DFT results

S4 Sn1 Zr1 (Pc, #7) / GW (G0W0 from PBE) / calculated band gap 0.76 eV
Al1 N2 Sc1 (P-3m1, #164), ε_biax = -0.75% in the (0001) plane / PET-OMAD-S (machine-learned potential) / volume 9.6 Å³/atom
B2 Fe1 Ni1 (Cm, #8) / GGA-PBEsol / density 7.343 g/cm³ / mean distance to the nearest neighbour 1.943 Å / lattice constant a 7.848 Å / lattice constant b 6.028 Å / lattice constant c 5.207 Å / β of the conventional cell 90.92 °
monoclinic HfO2 (P21/c, #14), ε_biax = -1% in the (001) plane / GGA-PBE / lattice constant a 5.112 Å / lattice constant b 5.156 Å / lattice constant c 5.390 Å / density 9.970 g/cm³ / mean distance to the nearest neighbour 2.074 Å / shortest distance from O to its first shell of neighbours 2.038 Å; vs experiment: HfO2 (P21/c): a = 5.116, b = 5.172, c = 5.295 Å (on the paper's own axes); unstrained HfO2 (monoclinic, P21/c): density 10.3 g/cm³ (powder)
Al6 Ni3 Pt1 Rh2 (Pmm2, #25), ε_biax = +4.5% in the (100) plane / PET-MAD-S 1.6 (machine-learned potential) / volume 13.4 Å³/atom
Co1 Hf2 Ni3 Si4 (C222, #21) / GGA-PBEsol / density of states within about 0.2 eV of the Fermi level 0.556 states/eV per atom / spin polarisation near the Fermi level 2.18 % / largest spin moment on one atom 0.513 μB
dhcp Co / GGA-PBEsol / lowest optical phonon at the zone centre (negative if imaginary) 119.3 cm⁻¹
Ag1 Cl2 Cu1 (R3m, #160) / GFN1-xTB (tight binding) / elastic constant C33 76.93 GPa / elastic constant C44 6.10 GPa
Mn3 Ni1 O8 Sr1 (R-3m, #166) / PBE+U / lattice constant a 5.861 Å / lattice constant c 18.11 Å
Ge1 N16 Si11 (P1, #1), uniaxial strain ∥ [001]: +2%, transverse dimensions constant / PBE+D3(BJ) / calculated band gap 4.28 eV
Cl2 Cs2 F4 Si1 (I4/mmm, #139), under biaxial strain of +1% in the (110) plane, other dimensions fixed / HSE06@PBE / calculated smallest direct gap 6.947 eV
Ir3 Re1 Ru4 (P3m1, #156), ε_biax = -2% in the (11-20) plane / MACE-MPA-0 (machine-learned potential) / energy relative to the unstrained cell 25.87 meV/atom / mean in-plane stress, positive in tension -15.03 GPa
Ge1 Sc2 Se2 Te2 (Imm2, #44) / GGA-PBEsol / calculated band gap 0.15 eV
K1 La1 Nb1 O6 Zr1 (F-43m, #216), under an applied pressure of 10 GPa / GGA-PBE / calculated band gap 0.00 eV
Mg1 O8 Rh4 (R3m, #160) / GGA-PBEsol / density of states within about 0.4 eV of the Fermi level 0.612 states/eV per atom
W2Re2Se7Te (Pm), -1.5% uniaxial strain along [100] / PBE+D3(BJ) / density of states within about 0.4 eV of the Fermi level 0.181 states/eV per atom / energy relative to the unstrained cell 2.115 meV/atom / uniaxial stress, positive in tension -2.079 GPa